Calculated properties

At the PET-OMat-S (machine-learned potential) level, VMoP<sub>2</sub> (P6<sub>3</sub>/mmc) (keeping the MnMoP<sub>2</sub> lattice) shows a shear modulus (Hill average) of 108.9 GPa, a Young's modulus (Hill average) of 278.2 GPa, an elastic constant C11 of 260.8 GPa, an elastic constant C12 of 122.0 GPa, an elastic constant C13 of 212.5 GPa and an elastic constant C33 of 436.4 GPa. According to optB86b-vdW, Rh<sub>4</sub>CoSi<sub>2</sub> (R-3m) (all spins aligned parallel) has a largest spin moment on one atom of 1.608 μB. According to DFT-LDA, CaTl<sub>2</sub>As<sub>2</sub> (P6<sub>3</sub>/mmc) has a computed band gap of 0.00 eV. According to DFT (PBEsol), MgZnO2 (P3m1) (+1.5% uniaxial strain along [11-20]) has a computed band gap of 1.66 eV. Experimentally, Mg0.5Zn0.5O (alloy) has a band gap of 4.5 eV (film, metastable solid solution). At the GLLB-SC level, Pb<sub>2</sub>Mg<sub>2</sub>SSe<sub>3</sub> (P3m1) (remark: doubtful) shows a hole mass (harmonic mean over directions) of 0.670 m_e. At the SCAN level, LaHfPO<sub>6</sub> (P312) (keeping the LaHfSbO<sub>6</sub> lattice) shows a hole mass (harmonic mean over directions) of 3.679 m_e. At the DFT (PBEsol) level, Pt<sub>6</sub>Cu<sub>8</sub>SnPb (P-1) (under biaxial strain of -1% in the (001) plane) shows a density of states within about 0.4 eV of the Fermi level of 0.347 states/eV per atom, an energy relative to the unstrained cell of 2.071 meV/atom and a mean in-plane stress, positive in tension of -2.391 GPa. At the DFT (PBEsol) level, SrTi<sub>2</sub>HfO<sub>6</sub> (P4/mmm) (at 2 gigapascals) shows a volume of 11.2 Å³ per atom. At the DFT (r2SCAN) level, Cu<sub>4</sub>ZnHgGe<sub>2</sub>S<sub>2</sub>Se<sub>6</sub> (Cm) shows a shortest distance from Zn to its first shell of neighbours of 2.402 Å and a longest distance from Zn to its first shell of neighbours of 2.514 Å. At the HSE06+D3 level, N3Cl (Cmc21) (at 1 GPa) (remark: doubtful) shows a hole mass (harmonic mean over directions) of 6.129 m_e. At the DFT (PBEsol) level, Sc<sub>3</sub>Al<sub>3</sub>WO<sub>12</sub> (R3) shows a formation energy of -3.07 eV per atom. At the DFT (r2SCAN) level, BaMn<sub>2</sub>PSb (I4mm) (keeping the BaMn<sub>2</sub>PAs lattice) shows a magnetic moment of 0.82 μB per atom. According to hybrid DFT (HSE06), MnRhCoGe (F-43m) has a computed band gap of 0.00 eV. At the DFT (PBEsol) level, MgZrPdIn (F-43m) shows a bulk modulus of 106 GPa. At the hybrid DFT (HSE06) level, AgNa<sub>2</sub>AsS<sub>4</sub> (Pmn2<sub>1</sub>) shows a computed band gap of 2.71 eV. At the TPSS level, In<sub>4</sub>NSb<sub>3</sub> (Pmm2) shows a density of states within about 0.2 eV of the Fermi level of 0.128 states/eV per atom. At the EV93 level, yttrium oxytelluride (Y<sub>2</sub>O<sub>2</sub>Te) (I4/mmm) ((110) in-plane biaxial strain of +2%, no out-of-plane cell relaxation) shows a computed band gap of 1.14 eV. According to DFT (PBEsol), Ca<sub>2</sub>Hf<sub>7</sub>O<sub>16</sub> (R-3) has a computed smallest direct gap of 4.342 eV. At the non-SCC DFTB (tight binding) level, orthorhombic tridymite (silicon(IV) oxide) (C222<sub>1</sub>) (under biaxial strain of +1.6% in the (010) plane) shows an energy relative to the unstrained cell of 0.568 meV/atom and a mean in-plane stress, positive in tension of 0.406 GPa. According to PBEsol+D3(BJ), AgNCO (P2<sub>1</sub>/m) (at 3 gigapascals) has a volume of 12.1 Å³ per atom. As measured, AgNCO (P21/m) at ambient pressure has a volume of 14.89 Å³/atom (diffraction). At the OFR2 level, Ti2Pt3S3Se7 (P3m1) (at 1 GPa) shows a density of states within about 0.4 eV of the Fermi level of 0.267 states/eV per atom. According to DD-RSH-CAM+SOC, lithium gallium nitride (Li<sub>3</sub>GaN<sub>2</sub>) (Ia-3) ((110) in-plane biaxial strain of -3%, no out-of-plane cell relaxation) has a computed band gap of 4.56 eV. Experiment gives unstrained Li3GaN2 (Ia-3) an optical gap of 4.15 eV (optical absorbance). According to DFT-LDA, CsKNaYCl6 (F-43m) (remark: without LO-TO splitting) has a highest zone-center phonon of 310 cm⁻¹. At the mBEEF level, VMo<sub>2</sub>TaSe<sub>8</sub> (P3m1) (uniaxially strained by -1.5% along [11-20]) shows a density of states within about 0.4 eV of the Fermi level of 0.182 states/eV per atom, a spin polarisation near the Fermi level of 2.88 % and a largest spin moment on one atom of 1.300 μB. At the DFT (PBEsol) level, Ba<sub>3</sub>SrZn<sub>2</sub>O<sub>6</sub> (C2) shows a computed smallest direct gap of 0.886 eV. At the GAM level, WSSe (P3m1) (P3m1 order with 33% unlike pairs) (remark: doubtful: it includes the strain energy of another functional's geometry) shows a formation energy of -0.23 eV per atom. At the DFT (r2SCAN) level, SrPtSn<sub>2</sub>Ge (I4mm) shows a bulk modulus of 75 GPa. At the DFT (r2SCAN) level, RbLiAg<sub>2</sub>Te<sub>2</sub> (P-3m1) shows a hole mass (harmonic mean over directions) of 0.261 m_e. At the DFT (PBEsol) level, CsGa<sub>6</sub> (Pm-3m) shows a bulk modulus of 34 GPa. According to DFT (PBEsol), MoCo2Al (Fm-3m) (spins up-up-down-down) has a magnetic moment of 0.00 μB per atom. According to r2SCAN+rVV10, SrInN (P4/nmm) has a density of states within about 0.2 eV of the Fermi level of 0.163 states/eV per atom. According to SevenNet-l3i5 (machine-learned potential), Mn<sub>4</sub>FeAl<sub>2</sub>O (P-3m1) (remark: doubtful: it relaxed to a cell whose proportions differ from the given one's by over 8%) has a volume of 13.2 Å³ per atom.